H₄K₂Pt(100) (P4₂/mnm), 13.9 Å film | PET-MAD-S 1.6+D3(BJ) (machine-learned potential) | specific surface energy 0.35 J/m^2
BaCrO₄ (I4₁/amd) | DFT (PBEsol) | bulk modulus 53 GPa [lab value: BaCrO4 (Pnma): bulk modulus = 53 GPa (high-pressure X-ray diffraction in methanol-ethanol)]
Mg3RhPt2 (P-3m1), neutral Pt vacancy (site 2 of 3), 48-atom cell, from the pure elements | DFT (PBEsol) | formation energy 1.75 eV
ZnHg5Te6 (P31m) | MACE-MPA-0+D3(BJ) (machine-learned potential) | ΔEf -0.14 eV atom⁻¹
MgS₄Se₄Zn₇ (P1), substitutional copper on the zinc site (Cu_Zn) (site 2 of 7), 1 in 14 | r²SCAN+D3(BJ)-ATM | calculated widest gap in the density of states around EF 1.914 eV | calculated E_LUMO − E_HOMO 0.000 eV
Au3Cu (P63/mmc), (10-10) surface, 9.7 Å film | WC | specific surface energy 1.40 J/m^2
L10 FeNi (P4/mmm), substitutional manganese on the iron site (Mn_Fe), 1 in 16 | r2SCAN meta-GGA | substitution energy -0.05 eV
Rh₃Ti (Pm3̄m) | optB88-vdW | mean density of states in a window of roughly ±0.4 eV centred on EF 0.914 states/eV per atom